First-principles data

| crystal | symmetry | case | measured | functional | remark | result |
|---|---|---|---|---|---|---|
| ScAl4N5 | I-4m2 | - | Sc0.20Al0.80N (wurtzite, P63mc): band gap 5.4 eV (film, optical absorption) | HSE06 hybrid DFT | - | theoretical widest gap near the Fermi level 3.837 eV; theoretical gap between filled and empty levels 3.837 eV |
| GaAl6BN8 | F-43m | V_{Al}^0, 32-atom supercell | - | HSE06 hybrid DFT | doubtful: the moment doesn't fit the electron count, so bands are partly filled on this k-mesh | theoretical widest gap near the Fermi level 2.121 eV; theoretical gap between filled and empty levels 0.000 eV; net spin moment of the cell 0.500 μB; largest spin moment on one atom 0.447 μB |
| KTlPb2Br6 | R3 | Bi_{Pb} (site 1 of 2), substituted fraction x = 1/6 | - | HSE06 hybrid DFT | - | theoretical widest gap near the Fermi level 2.242 eV; theoretical gap between filled and empty levels 0.000 eV; net spin moment of the cell 1 μB; largest spin moment on one atom 0.351 μB |
| CuInTe2 | I-42d | Cd_{Cu}, substituted fraction x = 1/8 | undoped CuInTe2 (I-42d): band gap 0.96 eV (approximate) | HSE06 hybrid DFT | - | theoretical widest gap near the Fermi level 0.879 eV; theoretical gap between filled and empty levels 0.000 eV |
| Ag9BS6 | P1 | V_{S}^0 (site 6 of 6), 32-atom supercell | - | r2SCAN meta-GGA | - | theoretical widest gap near the Fermi level 1.017 eV; theoretical gap between filled and empty levels 1.017 eV |
| GaAl6P4As3 | R3m | neutral Al vacancy (site 3 of 6), 42-atom cell | - | GGA-PBEsol | doubtful: the moment doesn't fit the electron count, so bands are partly filled on this k-mesh | theoretical widest gap near the Fermi level 0.944 eV; theoretical gap between filled and empty levels 0.000 eV |
| orthorhombic AgCNS | Pnnm | Te substituting for Ag, 1 in 8 | AgCNS (C2/c): band gap 3.4 eV (powder, nanostructure, diffuse reflectance) | AM05 | - | theoretical widest gap near the Fermi level 1.873 eV; theoretical gap between filled and empty levels 0.037 eV |
| CdHg3ZnTe5 | C2 | - | - | HSE06 hybrid DFT | - | theoretical widest gap near the Fermi level 0.506 eV; theoretical gap between filled and empty levels 0.506 eV |
| ScSeS | P-1 | - | - | GW (G0W0@r2SCAN) | - | theoretical widest gap near the Fermi level 2.142 eV; theoretical gap between filled and empty levels 2.142 eV |
| tetragonal SrHfO3 | I4/mcm | Au_{Hf}, substituted fraction x = 1/8 | undoped SrHfO3 (cubic perovskite, Pm-3m): band gap 6.1 eV | HSE12s | - | theoretical widest gap near the Fermi level 1.918 eV; theoretical gap between filled and empty levels 1.214 eV; net spin moment of the cell 1 μB; largest spin moment on one atom 0.440 μB |
| Zn3Mo2O9 | P21/m | Te substituting for Mo (site 2 of 2), 1 in 4 | - | GGA-PBEsol | - | theoretical widest gap near the Fermi level 1.904 eV; theoretical gap between filled and empty levels 1.904 eV |
| rhombohedral As2Te3 | - | Be_{Te} (6-fold site), substituted fraction x = 1/21 | undoped As2Te3 (C2/m): band gap 1.0 eV (298 K) | HSE06+D3(BJ) | - | theoretical widest gap near the Fermi level 0.460 eV; theoretical gap between filled and empty levels 0.000 eV |
| 2H-CuAlO2 | P6_3/mmc | - | - | HSE06 hybrid DFT | - | theoretical widest gap near the Fermi level 3.491 eV; theoretical gap between filled and empty levels 3.491 eV |
| CuRhSiS4 | Imma | V_{Rh}^0, 56-atom supercell | - | BLYP | - | theoretical widest gap near the Fermi level 0.677 eV; theoretical gap between filled and empty levels 0.000 eV |
| CdSe | Fm-3m | Hf substituting for Cd, 6.25% Hf | undoped CdSe (phase not stated): band gap 1.74 eV (bulk, direct) | HSE06 hybrid DFT | - | theoretical widest gap near the Fermi level 0.403 eV; theoretical gap between filled and empty levels 0.000 eV |
| YScCu2O4 | P-3m1 | S_{O} (site 2 of 2), substituted fraction x = 1/16 | - | M06-HF | - | theoretical widest gap near the Fermi level 10.13 eV; theoretical gap between filled and empty levels 10.13 eV |
| Zn4Hg3Te7 | P1 | B at the Zn position (site 2 of 4), 1/8 substitution | - | r2SCAN+D3(BJ)-ATM | - | theoretical widest gap near the Fermi level 0.421 eV; theoretical gap between filled and empty levels 0.000 eV |
| NaH4AsO5 | P2_1/m | Sn_{As}, substituted fraction x = 1/4 | - | HSE06 hybrid DFT | - | theoretical widest gap near the Fermi level 2.756 eV; theoretical gap between filled and empty levels 2.699 eV; net spin moment of the cell 1 μB; largest spin moment on one atom 0.870 μB |
| Ge7Si5 | Pm | Ge_{Si}^0 (site 1 of 5), 24-atom supercell | - | HISS | - | theoretical widest gap near the Fermi level 1.294 eV; theoretical gap between filled and empty levels 1.294 eV |
| NaPb2O6I | P2_1/c | - | - | HSE06 hybrid DFT | - | theoretical widest gap near the Fermi level 4.436 eV; theoretical gap between filled and empty levels 4.436 eV |
| ZnAlNO | Pmc2_1 | Cl_{O}, substituted fraction x = 1/8 | - | GGA-PBEsol | - | theoretical widest gap near the Fermi level 1.783 eV; theoretical gap between filled and empty levels 0.000 eV |
| MgCdSeTe | R3m | Zn_{Cd}, 6.25% Zn-doped | - | HSE06 hybrid DFT | - | theoretical widest gap near the Fermi level 1.845 eV; theoretical gap between filled and empty levels 1.845 eV |
| Zn2TiO4 | P4322 | V substituting for Ti, 1 in 4 | undoped Zn2TiO4 (cubic inverse spinel, Fd-3m): optical gap 3.56 eV (direct Tauc plot, phase assigned within multiphase powder, diffuse reflectance Tauc plot) | PBEsol+U | doubtful | theoretical widest gap near the Fermi level 1.934 eV |
| Pb5SSe2Te2 | Cm | Au substituting for Pb (next to 2 S, 1 Se and 3 Te), 1 in 15 | - | mBJ | - | theoretical widest gap near the Fermi level 0.752 eV; theoretical gap between filled and empty levels 0.000 eV |